Computed values

Calculations on AlLa2Mg (Fm-3m, cubic) with r2SCAN (remark: without LO-TO splitting) yield a highest zone-center phonon frequency of 201 cm⁻¹.
Calculations on CaMgPH (R-3m) (-1% biaxial strain in the (11-20) plane) with MACE-MPA-0 (machine-learned potential) (remark: without LO-TO splitting) yield a highest zone-center phonon frequency of 1115 cm⁻¹.
Calculations on Bi2NbTa (Pmm2, orthorhombic) (+2% equibiaxial strain in (010)) with N12 (remark: without LO-TO splitting) yield a highest zone-center phonon frequency of 215 cm⁻¹.
Calculations on YAgAu2 (I4/mmm) with MACE-MPA-0 (machine-learned potential) (remark: without LO-TO splitting) yield a highest zone-center phonon frequency of 137 cm⁻¹.
Calculations on Mo3Nb2Ti (Amm2, orthorhombic) with PBEsol (remark: without LO-TO splitting) yield a highest zone-center phonon frequency of 285 cm⁻¹.
Calculations on Al2Co3V (P4/mmm, tetragonal) (uniaxial [001] strain of +2.4%) with PET-OMat-S (machine-learned potential) (remark: without LO-TO splitting) yield a highest zone-center phonon frequency of 356 cm⁻¹.
With PBEsol, we obtain for Cd2Na2Cs2Te3Se (C2, monoclinic) (remark: without LO-TO splitting) a highest zone-center phonon frequency of 226 cm⁻¹.
Calculations on In2Al3As3Bi2 (Imm2, orthorhombic) (in the unit cell of In2Al3As3Sb2) with r2SCAN (remark: without LO-TO splitting) yield a highest zone-center phonon frequency of 352 cm⁻¹.
Calculations on CuNi (Pm-3m, cubic) with HSE06 (remark: without LO-TO splitting) yield a highest zone-center phonon frequency of 263 cm⁻¹.
With MACE-MPA-0 (machine-learned potential), we obtain for MgCaSeS (Amm2, orthorhombic) (-3.6% [010] uniaxial strain, lateral dimensions fixed) (remark: without LO-TO splitting) a highest zone-center phonon frequency of 336 cm⁻¹.
Calculations on Ta2Si3C5 (P3m1, trigonal) with SevenNet-l3i5 (machine-learned potential) (remark: without LO-TO splitting) yield a highest zone-center phonon frequency of 842 cm⁻¹.
Calculations on AlInCu2OSe3 (P1, triclinic) with MACE-MPA-0+D3(BJ) (machine-learned potential) (remark: without LO-TO splitting) yield a highest zone-center phonon frequency of 640 cm⁻¹.
With r2SCAN, we obtain for RbCsTe (P4/nmm, tetragonal) (+1.5% equibiaxial strain in (001)) (remark: without LO-TO splitting) a highest zone-center phonon frequency of 79 cm⁻¹.
Calculations on PbAs2Te4 (R-3m, rhombohedral) with r²SCAN+rVV10 (remark: without LO-TO splitting) yield a highest zone-center phonon frequency of 192 cm⁻¹.
With MACE-MPA-0 (machine-learned potential), we obtain for zircon dysprosium orthovanadate (remark: without LO-TO splitting) a highest zone-center phonon frequency of 870 cm⁻¹. Experiment gives DyVO4 (I41/amd) a highest zone-centre phonon of 889 cm⁻¹ (Raman).
Calculations on In2Pt2LaB (P4/mmm, tetragonal) with r2SCAN (remark: without LO-TO splitting) yield a highest zone-center phonon frequency of 372 cm⁻¹.
Calculations on Sc2SiSe (R-3m, rhombohedral) with PBEsol (remark: without LO-TO splitting) yield a highest zone-center phonon frequency of 357 cm⁻¹.
With PET-MAD-S 1.6 (machine-learned potential), we obtain for AlMoTaTi3 (I4/mmm, tetragonal) (remark: without LO-TO splitting) a highest zone-center phonon frequency of 320 cm⁻¹.
With PBEsol, we obtain for InCd2NaSe2S2 (Fmm2, orthorhombic) (remark: without LO-TO splitting) a highest zone-center phonon frequency of 301 cm⁻¹.
Calculations on AlIn4P5 (I-4, tetragonal) with PET-OMat-S (machine-learned potential) (remark: without LO-TO splitting) yield a highest zone-center phonon frequency of 397 cm⁻¹.
With HSE06, we obtain for CuPdSrGe2 (I-4m2, tetragonal) (remark: without LO-TO splitting) a highest zone-center phonon frequency of 198 cm⁻¹.
With r2SCAN, we obtain for AgPdTi2 (Fm-3m, cubic) (remark: without LO-TO splitting) a highest zone-center phonon frequency of 206 cm⁻¹.
With PBEsol, we obtain for Sr2SnPbSi (Pm) (remark: without LO-TO splitting) a highest zone-center phonon frequency of 283 cm⁻¹.
With rVV10, we obtain for Al4Te3SeAt4 (P1, triclinic) (remark: without LO-TO splitting) a highest zone-center phonon frequency of 362 cm⁻¹.
Calculations on cubic indium mononitride (at a pressure of 7.5 GPa) with vdW-DF3-opt2 (remark: without LO-TO splitting) yield a highest zone-center phonon frequency of 482 cm⁻¹. Experimentally, InN (F-43m) has a highest zone-centre phonon of 457 cm⁻¹ (film, Raman scattering).
With PET-OMat-S (machine-learned potential), we obtain for Sn2SrBaTe4 (P2/m, monoclinic) (remark: without LO-TO splitting) a highest zone-center phonon frequency of 122 cm⁻¹.
Calculations on germanium(II) selenide (R-3m, rhombohedral) (sheared by +1.2% between the [1-100] and [11-20] axes) with rVV10 (remark: without LO-TO splitting) yield a highest zone-center phonon frequency of 239 cm⁻¹. Measurements on unstrained GeSe (gamma, hexagonal layered, P63mc) find a highest zone-centre phonon of 269 cm⁻¹ (Raman spectroscopy).
With r2SCAN, we obtain for L21 InPd2Ti (remark: without LO-TO splitting) a highest zone-center phonon frequency of 188 cm⁻¹.
Calculations on AlGaNAs (P-4m2, tetragonal) (in the unit cell of GaAlNP) with PBEsol (remark: without LO-TO splitting) yield a highest zone-center phonon frequency of 591 cm⁻¹.
Calculations on LaInTe2 (R3m, rhombohedral) with MACE-MPA-0 (machine-learned potential) (remark: without LO-TO splitting) yield a highest zone-center phonon frequency of 131 cm⁻¹.
With HSE06, we obtain for AlIn4P4As (Imm2, orthorhombic) (+1.5% equibiaxial strain in (010)) (remark: without LO-TO splitting) a highest zone-center phonon frequency of 393 cm⁻¹.
With HSE12, we obtain for CdGaAlSSe3 (P1) (+1% biaxial strain in the (001) plane) (remark: without LO-TO splitting) a highest zone-center phonon frequency of 419 cm⁻¹.